According to hybrid DFT (HSE06), strontium zinc oxide (SrZnO2) (R-3m) has a calculated band gap of 3.88 eV. In experiments on SrZnO2 (Pnma), the band gap is 3.95 eV (nanostructure, optical absorption edge).
At the DFT (r2SCAN) level, PbSnCd2PSb3 (P1) shows a calculated band gap of 0.00 eV.
According to hybrid DFT (HSE06), ordered GeS0.375Se0.125Te0.5 (R-3m) has a calculated band gap of 0.50 eV.
According to r2SCAN+rVV10, Ta2TiCN2 (Ama2) has a calculated band gap of 0.00 eV.
According to hybrid DFT (HSE06), the barium tungsten oxide Ba2WO5 (C2/c) has a calculated band gap of 3.92 eV. When Ba2WO5 (Pnma) is measured, the band gap is 3.9 eV (powder, UV-vis diffuse reflectance).
At the DFT (PBEsol) level, Cd2HgZnSe4 (Pmm2) (remark: doubtful: the gap is so narrow that the bands may be crossed or inverted) shows a calculated band gap of 0.14 eV.
At the M05 level, Al6PAs2Sb3 (P3m1) ((0001)-plane biaxial strain: +1.5%) shows a calculated band gap of 1.49 eV.
At the HISS level, rutile SnO2 (P42/mnm) (+0.75% biaxial strain in the (100) plane) shows a calculated band gap of 4.29 eV. Measurements on unstrained SnO2 (P42/mnm) find a band gap of 3.6 eV (300 K, optical).
At the HSEsol+SOC level, the sodium lutetium ruthenium hydride NaLuRuH6 (F-43m) shows a calculated band gap of 3.89 eV.
According to DFT (r2SCAN), the titanium tin selenide TiSnSe4 (P222_1) (lattice fixed to that of TiSnS4) has a calculated band gap of 1.10 eV.
According to LMBJ, Y4InGaN6 (P2/m) (on the lattice of Sc4InGaN6) has a calculated band gap of 1.65 eV.
At the hybrid DFT (HSE06) level, ordered CaS0.75Se0.25 (P4/mmm) (at 0.5 gigapascals) shows a calculated band gap of 3.22 eV.